Computed values

Calculations on Bi4SeSTe4 (C2/m) (67% unlike-species pairs, C2/m ordering) with HSE06+D3 yield a volume of 32.5 Å³ per atom.

Calculations on Y4Zn3Ga (R-3m) (+1.2% strain applied along the [1-100] axis) with DFT (r2SCAN) yield a volume of 22.8 Å³ per atom.

With LDA+U, we obtain for C20H14MnS10 (P-1) (remark: doubtful) a volume of 12.0 Å³ per atom.

With PET-MAD-S 1.6 (machine-learned potential), we obtain for TiNb3CN3 (R3m) ((10-10) plane strained biaxially by -4.5%) a volume of 10.2 Å³ per atom.

With DFT (r2SCAN), we obtain for Mn2Pt10AsP (I4/mmm) (antiferromagnetic order between adjacent (101) planes) a volume of 15.5 Å³ per atom.

With DFT (r2SCAN), we obtain for TaW2Mo13 (P4/mmm) a volume of 15.8 Å³ per atom.

Calculations on SnZrO3 (Amm2) ((010) plane strained biaxially by +0.5%) with hybrid DFT (HSE06) yield a volume of 14.6 Å³ per atom.

Calculations on ZrRuSi (P4/nmm) with DFT-PBEsol yield a volume of 16.5 Å³ per atom. Experimentally, ZrRuSi (P-62m) has a volume of 15.78 Å³/atom (diffraction).

Calculations on Ga2AsPO6 (R3m) with hybrid DFT (HSE06) yield a volume of 12.5 Å³ per atom.

With MACE-MPA-0 (machine-learned potential), we obtain for Sn3PtS7Te (R3m) (+3% uniaxial strain along [0001]) a volume of 25.2 Å³ per atom.

With PET-OMat-S (machine-learned potential), we obtain for LaPtSnSi (Cmcm) a volume of 22.7 Å³ per atom.

Calculations on Mo4Co3Ni3 (P3m1) with MACE-MPA-0 (machine-learned potential) yield a volume of 13.0 Å³ per atom.

Calculations on BaSi2 (P4332) (at 1.5 GPa) with DFT (r2SCAN) yield a volume of 24.8 Å³ per atom. Measurements on BaSi2 (P-3m1) at ambient pressure find a volume of 25.20 Å³/atom (diffraction).

Calculations on C9H5N (P-1) ((001) plane strained biaxially by +0.75%) with rVV10 yield a volume of 11.0 Å³ per atom. Measurements on unstrained C9H5N (P-1) find a volume of 11.57 Å³/atom (173 K, diffraction).

With DFT-PBEsol, we obtain for CoRuCu10 (Cm) (ordered, space group Cm) a volume of 11.5 Å³ per atom.

Calculations on SbAlCl6 (C2/m) with r2SCAN+D3(BJ) yield a volume of 29.3 Å³ per atom.